## tin sulfide (SnS₂) (space group R3̄m)
HSE results
computed maximum gap around the Fermi energy: 2.284 eV
computed E_gap (HOMO-LUMO): 2.284 eV
experiment: SnS2 (P-3m1): band gap 2.1 eV (n-type)

## orthorhombic SiAs₂
rVV10 results
computed maximum gap around the Fermi energy: 0.744 eV
computed E_gap (HOMO-LUMO): 0.744 eV

## barium zinc chloride (BaZnCl₄) (space group Pbcn), neutral barium vacancy defect (Vac_{Ba}), 24-atom supercell
HSE results
computed maximum gap around the Fermi energy: 5.397 eV
computed E_gap (HOMO-LUMO): 0.000 eV
net magnetic moment of the simulation cell (spin only): 2 μ_B
max. atomic spin moment ms: 0.281 μ_B

## In₂Ga₂P₃As (space group Cm)
HSE results
computed maximum gap around the Fermi energy: 1.296 eV
computed E_gap (HOMO-LUMO): 1.296 eV

## Ga₅BAs₆ (space group P1), boron-site aluminum (Al_{B}), substitution level 1/4
r²SCAN results
computed maximum gap around the Fermi energy: 0.850 eV
computed E_gap (HOMO-LUMO): 0.850 eV

## cadmium mercury zinc sulfide (Cd₄HgZnS₆) (space group P3m1), neutral sulfur vacancy defect (Vac_{S}) (site 1 of 6), 36-atom supercell
LDA results
computed maximum gap around the Fermi energy: 0.626 eV
computed E_gap (HOMO-LUMO): 0.626 eV

## AgCNS (space group Pnnm), nitrogen-site selenium (Se_{N}), doped with 25% selenium
HSE results
computed maximum gap around the Fermi energy: 1.242 eV
computed E_gap (HOMO-LUMO): 1.242 eV
net magnetic moment of the simulation cell (spin only): 1 μ_B
max. atomic spin moment ms: 0.381 μ_B
experiment: AgCNS (C2/c): band gap 3.4 eV (powder, nanostructure, diffuse reflectance)

## magnesium tantalum oxide (MgTa₂O₆) (space group P4₂/mnm), magnesium-site platinum (Pt_{Mg}), substitution level 1/4
PBEsol0 results
computed maximum gap around the Fermi energy: 2.925 eV
computed E_gap (HOMO-LUMO): 2.925 eV
experiment: undoped MgTa2O6 (P42/mnm): band gap 4.28 eV (absorption edge in optical transmission)

## magnesium cadmium mercury telluride (Mg₃Cd₂HgTe₆) (space group P3m1), neutral antisite cadmium on the magnesium sublattice (Cd_{Mg}) (site 3 of 3), 48-atom supercell
GGA-PBEsol results
computed maximum gap around the Fermi energy: 0.558 eV
computed E_gap (HOMO-LUMO): 0.558 eV

## BeCdSSe (space group P3m1), neutral sulfur self-interstitial (Sᵢ), 36-atom supercell
DD-RSH-CAM results
computed maximum gap around the Fermi energy: 2.530 eV
computed E_gap (HOMO-LUMO): 2.530 eV

## rubidium potassium lead arsenide (RbKPb₂As₂) (space group P3m1), rubidium-site strontium (Sr_{Rb}), substitution level 1/4
r²SCAN results
computed maximum gap around the Fermi energy: 0.537 eV
computed E_gap (HOMO-LUMO): 0.000 eV

## cesium rhodium selenide (CsRhSe₂) (space group R3m), neutral selenium vacancy defect (Vac_{Se}) (site 1 of 2), 28-atom supercell
HSE results
computed maximum gap around the Fermi energy: 0.887 eV
computed E_gap (HOMO-LUMO): 0.887 eV

## AgIn₂PSe₂ (space group I4̄m2), selenium-site sulfur (S_{Se}), substitution level 1/10
HSE results
computed maximum gap around the Fermi energy: 0.870 eV
computed E_gap (HOMO-LUMO): 0.870 eV

## magnesium cadmium zinc telluride (Mg₂CdZnTe₄) (space group I4̄2m), cadmium-site indium (In_{Cd}), substitution level 1/4
GGA-PBEsol results
remark: doubtful: the k-mesh, or the interpolation on it, may be too coarse
computed maximum gap around the Fermi energy: 0.862 eV

## K₂HTiF₇ (space group P2₁/m)
HSE results
computed maximum gap around the Fermi energy: 7.293 eV
computed E_gap (HOMO-LUMO): 7.293 eV

## monoclinic AlNbO₄, aluminum-site iron (Fe_{Al}), doped with 25% iron
r2SCAN+rVV10 results
computed maximum gap around the Fermi energy: 1.946 eV
computed E_gap (HOMO-LUMO): 1.946 eV

## scandium sulfide (Sc₂S₃) (space group Fddd), sulfur-site antimony (Sb_{S}) (site 2 of 2), substitution level 1/24
HSE results
computed maximum gap around the Fermi energy: 0.658 eV
computed E_gap (HOMO-LUMO): 0.658 eV
net magnetic moment of the simulation cell (spin only): 1 μ_B
max. atomic spin moment ms: 0.441 μ_B
experiment: undoped Sc2S3 (Fddd): band gap 2.8 eV

## In₇P₄Sb₃ (space group P1)
HISS results
computed maximum gap around the Fermi energy: 0.682 eV
computed E_gap (HOMO-LUMO): 0.682 eV

## rock salt MgSe (space group Fm3̄m), magnesium-site sodium (Na_{Mg}), substitution level 1/27
rev-vdW-DF2 results
computed maximum gap around the Fermi energy: 1.745 eV
computed E_gap (HOMO-LUMO): 0.000 eV
experiment: undoped MgSe (zincblende, F-43m): band gap 4.0 eV

## Cs2TeCl4I2 (space group I4/m), neutral Te vacancy, 36-atom cell
HISS results
computed maximum gap around the Fermi energy: 2.586 eV
computed E_gap (HOMO-LUMO): 2.586 eV

## silver indium platinum oxide (AgInPtO₄) (space group Imma), silver-site gold (Au_{Ag}), substitution level 1/4
HISS results
computed maximum gap around the Fermi energy: 2.752 eV
computed E_gap (HOMO-LUMO): 2.752 eV

## cadmium zinc oxide (CdZnO₂) (space group P4̄m2)
rMGGAC results
computed maximum gap around the Fermi energy: 0.503 eV
computed E_gap (HOMO-LUMO): 0.503 eV

## CdZn2Te3 (space group Cmc21)
GGA-PBEsol results
computed maximum gap around the Fermi energy: 1.036 eV
computed E_gap (HOMO-LUMO): 1.036 eV

## reznitskyite (CaMgVO₄F)
M05 results
computed maximum gap around the Fermi energy: 6.480 eV
computed E_gap (HOMO-LUMO): 6.480 eV